Formula  Symmetry  System  Functional  Remark  Result  lab value
Sn<sub>9</sub>CrO<sub>20</sub>  C2/m  -  PBE+U  -  lattice parameter a 14.58 Å; b lattice parameter 6.778 Å; unit-cell edge length c 7.503 Å; conventional unit-cell parameter β 92.50 degrees  -
Hg<sub>4</sub>SSe<sub>3</sub>  P3m1  -2.4% biaxial strain in the (0001) plane  r2SCAN meta-GGA  -  lattice parameter a 4.228 Å; unit-cell edge length c 14.50 Å; crystallographic density D<sub>x</sub> 7.923 g/cm^3; average distance from each atom to its closest neighbor 2.616 Å; shortest Hg nearest-neighbour distance 2.546 Å; longest center-to-vertex distance in the Hg coordination polyhedron 2.667 Å  -
Co<sub>12</sub>La<sub>4</sub>Ge  Im-3m  -  GGA-PBE  -  lattice parameter a 8.237 Å  -
rock-salt SrSe  -  -  GGA-PBEsol  -  lattice parameter a 6.190 Å; crystallographic density D<sub>x</sub> 4.665 g/cm^3; average distance from each atom to its closest neighbor 3.095 Å  a = 6.246 Å (rock salt), density 4.544 g/cm³
SnGeSiSe6  P2  -  GGA-PBEsol  -  lattice parameter a 6.832 Å; b lattice parameter 7.593 Å; unit-cell edge length c 6.960 Å; crystallographic density D<sub>x</sub> 3.622 g/cm^3; average distance from each atom to its closest neighbor 2.352 Å; conventional unit-cell parameter β 118.3 degrees  -
Si<sub>3</sub>C<sub>2</sub>Ge  P3m1  -  r2SCAN meta-GGA  -  lattice parameter a 3.258 Å; unit-cell edge length c 8.553 Å; crystallographic density D<sub>x</sub> 3.822 g/cm^3; average distance from each atom to its closest neighbor 1.967 Å  -
Ta3W2C5  R-3m  -  GGA-PBEsol  -  lattice parameter a 3.114 Å; unit-cell edge length c 38.16 Å; crystallographic density D<sub>x</sub> 15.09 g/cm^3; average distance from each atom to its closest neighbor 2.192 Å; shortest C nearest-neighbour distance 2.160 Å; longest center-to-vertex distance in the C coordination polyhedron 2.219 Å  -
Cr3C2N  P-62m  +0.8% biaxial strain in the (0001) plane  GGA-PBE  doubtful  lattice parameter a 4.716 Å; unit-cell edge length c 2.586 Å; crystallographic density D<sub>x</sub> 6.468 g/cm^3; average distance from each atom to its closest neighbor 2.032 Å; shortest Cr nearest-neighbour distance 2.028 Å; longest center-to-vertex distance in the Cr coordination polyhedron 2.039 Å  -
wurtzite HgTe  P63mc  -0.75% biaxial strain in the (11-20) plane  DFT-LDA  -  lattice parameter a 4.541 Å; unit-cell edge length c 7.425 Å; crystallographic density D<sub>x</sub> 8.156 g/cm^3; average distance from each atom to its closest neighbor 2.786 Å; shortest Hg nearest-neighbour distance 2.786 Å; longest center-to-vertex distance in the Hg coordination polyhedron 2.792 Å  unstrained HgTe (zincblende, F-43m): density 8.07 g/cm³
PtVSSe<sub>3</sub>  P3m1  +1.6% biaxial strain in the (0001) plane  PBE+D3(BJ)  -  lattice parameter a 3.613 Å; unit-cell edge length c 10.36 Å; crystallographic density D<sub>x</sub> 7.300 g/cm^3; average distance from each atom to its closest neighbor 2.484 Å; shortest Pt nearest-neighbour distance 2.413 Å; longest center-to-vertex distance in the Pt coordination polyhedron 2.486 Å  -
NiPtGeSi  Pm  -  GGA-PBEsol  -  lattice parameter a 5.452 Å; b lattice parameter 3.484 Å; unit-cell edge length c 5.876 Å; crystallographic density D<sub>x</sub> 10.55 g/cm^3; average distance from each atom to its closest neighbor 2.354 Å; conventional unit-cell parameter β 90.46 degrees  -
GeSb<sub>2</sub>Se<sub>2</sub>Te<sub>2</sub>  R-3m  -  r2SCAN meta-GGA  -  lattice parameter a 4.153 Å; unit-cell edge length c 38.35 Å; crystallographic density D<sub>x</sub> 6.341 g/cm^3; average distance from each atom to its closest neighbor 2.907 Å; shortest Ge nearest-neighbour distance 2.813 Å; longest center-to-vertex distance in the Ge coordination polyhedron 2.813 Å  -
Eu<sub>2</sub>BN<sub>2</sub>I  P2<sub>1</sub>/m  -  PBE+U  -  lattice parameter a 10.39 Å; b lattice parameter 4.178 Å; unit-cell edge length c 13.32 Å; conventional unit-cell parameter β 91.70 degrees  a = 10.255, b = 4.159, c = 13.123 Å (X-ray diffraction, on the paper's own axes)
Mn2SeTe  P-6m2  -2.4% biaxial strain in the (0001) plane  GGA-PBE  -  lattice parameter a 3.827 Å; unit-cell edge length c 6.456 Å; crystallographic density D<sub>x</sub> 6.418 g/cm^3; average distance from each atom to its closest neighbor 2.702 Å; shortest Te nearest-neighbour distance 2.810 Å; longest center-to-vertex distance in the Te coordination polyhedron 2.810 Å  -
AlIn<sub>3</sub>Sc<sub>2</sub>N<sub>6</sub>  Pm  +2% uniaxial strain along [100]  r2SCAN meta-GGA  -  lattice parameter a 5.630 Å; b lattice parameter 3.188 Å; unit-cell edge length c 7.822 Å; crystallographic density D<sub>x</sub> 6.451 g/cm^3; average distance from each atom to its closest neighbor 2.219 Å; shortest N nearest-neighbour distance 2.142 Å  -
BaCaTi2O6  P4/mmm  -  GGA-PBEsol  -  lattice parameter a 3.918 Å; unit-cell edge length c 7.817 Å; crystallographic density D<sub>x</sub> 5.109 g/cm^3; average distance from each atom to its closest neighbor 2.099 Å; shortest Ca nearest-neighbour distance 2.691 Å; longest center-to-vertex distance in the Ca coordination polyhedron 2.770 Å  -
TlMn<sub>2</sub>NaF<sub>7</sub>  Imm2  -  PBE+U  -  lattice parameter a 7.584 Å; b lattice parameter 11.06 Å; unit-cell edge length c 7.952 Å  -
cubic MoZnSr<sub>2</sub>O<sub>6</sub>  -  at 2 GPa  GGA-PBEsol  -  lattice parameter a 7.865 Å; crystallographic density D<sub>x</sub> 5.905 g/cm^3; average distance from each atom to its closest neighbor 2.089 Å; average distance from the Zn site to its 6 nearest neighbors 2.033 Å  -
BiAlO<sub>3</sub>  R-3  +1.2% biaxial strain in the (0001) plane  PBE+D3(BJ)  -  lattice parameter a 5.095 Å; unit-cell edge length c 18.61 Å; crystallographic density D<sub>x</sub> 6.760 g/cm^3; average distance from each atom to its closest neighbor 1.959 Å; shortest Bi nearest-neighbour distance 2.113 Å; longest center-to-vertex distance in the Bi coordination polyhedron 2.113 Å  unstrained BiAlO3 (perovskite, R3c): density 8.201 g/cm³ (from unit-cell volume)
Nb<sub>2</sub>Sc<sub>2</sub>CN<sub>3</sub>  R-3m  -2% biaxial strain in the (0001) plane  GGA-PBEsol  -  lattice parameter a 3.089 Å; unit-cell edge length c 31.25 Å; crystallographic density D<sub>x</sub> 6.360 g/cm^3; average distance from each atom to its closest neighbor 2.184 Å; shortest Nb nearest-neighbour distance 2.157 Å; longest center-to-vertex distance in the Nb coordination polyhedron 2.180 Å  -
NiCoO<sub>4</sub>  -  2D form, +2% uniaxial strain along a shortest lattice vector  GGA-PBEsol  -  lattice parameter a 2.843 Å; b lattice parameter 4.802 Å; average distance from each atom to its closest neighbor 1.852 Å; distance between the outermost atomic planes 1.836 Å; shortest Ni nearest-neighbour distance 1.857 Å; longest center-to-vertex distance in the Ni coordination polyhedron 1.871 Å  -
Y3Ni6Si2  Im-3m  -1.2% uniaxial strain along [111]  GGA-PBE  -  lattice parameter a 8.770 Å; crystallographic density D<sub>x</sub> 6.648 g/cm^3; average distance from each atom to its closest neighbor 2.506 Å; shortest Si nearest-neighbour distance 2.391 Å; longest center-to-vertex distance in the Si coordination polyhedron 2.416 Å  -
Cd4SSeTe2  P3m1  -  GGA-PBEsol  -  lattice parameter a 4.404 Å; unit-cell edge length c 14.39 Å; crystallographic density D<sub>x</sub> 5.605 g/cm^3; average distance from each atom to its closest neighbor 2.660 Å; shortest Cd nearest-neighbour distance 2.525 Å; longest center-to-vertex distance in the Cd coordination polyhedron 2.814 Å  -
AsVTe4  Cmmm  at 0.5 GPa  GGA-PBE  -  lattice parameter a 9.210 Å; b lattice parameter 9.259 Å; unit-cell edge length c 4.169 Å; crystallographic density D<sub>x</sub> 5.943 g/cm^3; average distance from each atom to its closest neighbor 2.707 Å  -
V<sub>2</sub>GaAlSe<sub>8</sub>  C2  -0.75% biaxial strain in the (001) plane  GGA-PBEsol  -  lattice parameter a 7.651 Å; b lattice parameter 10.08 Å; unit-cell edge length c 7.749 Å; crystallographic density D<sub>x</sub> 4.616 g/cm^3; average distance from each atom to its closest neighbor 2.299 Å; shortest Se nearest-neighbour distance 2.275 Å  -
Fe<sub>2</sub>Sb<sub>3</sub>O<sub>7</sub>  Cmc2<sub>1</sub>  -  PBE+U  -  lattice parameter a 19.73 Å; b lattice parameter 5.757 Å; unit-cell edge length c 6.005 Å  -
ZnCdSSe  R3m  -1% biaxial strain in the (0001) plane  GGA-PBEsol  -  lattice parameter a 3.975 Å; unit-cell edge length c 20.27 Å; crystallographic density D<sub>x</sub> 5.185 g/cm^3; average distance from each atom to its closest neighbor 2.428 Å; shortest Zn nearest-neighbour distance 2.392 Å; longest center-to-vertex distance in the Zn coordination polyhedron 2.428 Å  -
ScAgO3  P63cm  at 8 GPa  GGA-PBE  -  lattice parameter a 6.079 Å; unit-cell edge length c 11.25 Å; crystallographic density D<sub>x</sub> 5.556 g/cm^3; average distance from each atom to its closest neighbor 2.038 Å; shortest Sc nearest-neighbour distance 2.074 Å; longest center-to-vertex distance in the Sc coordination polyhedron 2.353 Å  -
Ca4Co5AsP4  Cmcm  -  GGA-PBE  -  lattice parameter a 3.835 Å; b lattice parameter 29.92 Å; unit-cell edge length c 8.098 Å  -
VWN2  R-3m  -  GGA-PBE  doubtful  lattice parameter a 2.857 Å; unit-cell edge length c 16.21 Å; crystallographic density D<sub>x</sub> 11.43 g/cm^3; average distance from each atom to its closest neighbor 2.109 Å; shortest N nearest-neighbour distance 2.086 Å; longest center-to-vertex distance in the N coordination polyhedron 2.179 Å  -
Zr4GeAlC2  P-6m2  -  GGA-PBE  -  lattice parameter a 3.332 Å; unit-cell edge length c 14.18 Å; crystallographic density D<sub>x</sub> 5.951 g/cm^3; average distance from each atom to its closest neighbor 2.473 Å  -
Fe  Im-3m  spins alternating (001) planes  DFT-LDA  -  lattice parameter a 2.700 Å; crystallographic density D<sub>x</sub> 9.428 g/cm^3; average distance from each atom to its closest neighbor 2.338 Å  Fe (Im-3m): a = 2.87 Å (approximate); Fe (α, bcc, Im-3m): density 7.87 g/cm³ (298 K)